Computed values

We ran r2SCAN+rVV10 on the rubidium silver rhodium iodide Rb2AgRhI6 (space group #164) and found that its low-frequency dielectric constant is 9.2.
We ran r2SCAN+rVV10 on Bi$_2$Se$_3$ (bismuth(III) selenide) (space group C2/m) and found that its low-frequency dielectric constant is 44.8. Measurements on Bi2Se3 (rhombohedral tetradymite, R-3m) find a static permittivity of 113 (in the basal plane).
When AcTaSiO$_6$ (space group P312) is calculated with r²SCAN, the low-frequency dielectric constant is 18.3.
We ran r2SCAN+rVV10 on PtP$_2$H$_2$ (space group P2$_1$/c) and found that its low-frequency dielectric constant is 11.1.
We ran r2SCAN+D4 on Ti$_2$O$_3$(CNO)$_2$ (space group P$\bar{1}$) and found that its low-frequency dielectric constant is 23.1.
When K$_5$Ti$_3$O$_6$F$_5$ (space group P2$_1$) is calculated with r2SCAN+rVV10, the low-frequency dielectric constant is 13.8.
When Cs$_2$NaGaSb$_2$ (space group Ibam) is calculated with r2SCAN+rVV10, the low-frequency dielectric constant is 11.5.
When RbAlSe2 (space group C2/c) is calculated with r2SCAN+rVV10, the low-frequency dielectric constant is 7.2.